We ran r2SCAN on HfTiGe2O8 (I-4) and found that its mean clamped-ion dielectric constant is 5.166, its polarization-averaged long-wavelength refractive index is 2.273 and its optical anisotropy Δn (ne − no) is -0.092.
When HfZrSi₂ (#38) is calculated with PET-OMAD-S (machine-learned potential), the lowest ω_opt(Γ) (< 0 if imaginary) is 131.8 cm⁻¹.
We ran PBEsol on HSE06 bands + SOC on Si2GeSn (Fmm2) and found that its hole mobility at 300 K averaged over x, y and z is 2729 cm²/(V s).
When Sr₂InTaO₆ (#225) is calculated with evGW0@r2SCAN, the calculated direct band gap is 6.233 eV. Measurements on Sr2InTaO6 (P21/c) find a band gap of 3.84 eV (powder, diffuse reflectance).
When TiPd₄ (#87) is calculated with HSE06 (remark: without LO-TO splitting), the highest phonon wavenumber at q = 0 (without LO–TO splitting) is 195 cm⁻¹.
When SbCrF6 (R-3) is calculated with PBEsol+DMFT, the largest paramagnetic-state d-shell local moment at long times is 2.950 μ_B and the maximum instantaneous local moment of a d shell is 3.035 μ_B.
When LaTi2Ga2 (I4/mmm) (on the lattice of LaSc2Ga2) is calculated with PBEsol, the magnetic moment is 0.37 μB per atom.
When NbCu2Al3 (P4/mmm) is calculated with TM, the DOS near EF (about ±0.2 eV) is 0.373 states/eV per atom.
When Ga2B3P5 (Imm2) is calculated with PBEsol, the lowest ω_opt(Γ) (< 0 if imaginary) is 82.90 cm⁻¹.
We ran PET-MAD-S 1.6 (machine-learned potential) on rock salt SrSe (biaxial ε∥ = -2.4%, (001) plane) and found that its E(ε) − E(0) is 13.79 meV atom⁻¹ and its mean in-plane stress (negative in compression) is -3.180 GPa.
When SrTiN₂ (#166) is calculated with PBEsol, the volume is 12.5 Å³ per atom.
When MgCd₃SeTe₃ (#25) is calculated with PET-MAD-S 1.6 (machine-learned potential), the shear modulus (VRH average) is 12.76 GPa, the isotropic Young's modulus in the Voigt–Reuss–Hill (VRH) scheme is 34.54 GPa, the Poisson's ratio (Voigt–Reuss–Hill average) is 0.354, the aggregate compressional wave velocity VP is 3.301 km s⁻¹, the speed of sound (shear waves, polycrystal) is 1.569 km s⁻¹ and the Debye temperature ΘD from the average sound velocity is 163.9 K.
When Cu2O3 (Fdd2) is calculated with PBEsol, the calculated Eg is 0.15 eV.
We ran LC-ωPBE+SOC on SrSiO₃ (#148) and found that its calculated direct band gap is 12.92 eV.
We ran MACE-MPA-0 (machine-learned potential) on SrCo₂GeP (#107) (remark: without LO-TO splitting) and found that its highest phonon wavenumber at q = 0 (without LO–TO splitting) is 346 cm⁻¹.
We ran PBEsol on SrRhF₆ (#148) and found that its DOS near EF (about ±0.2 eV) is 0.959 states/eV per atom, its spin polarization near the Fermi level is -98.85 % and its maximum local spin moment is 0.592 μ_B.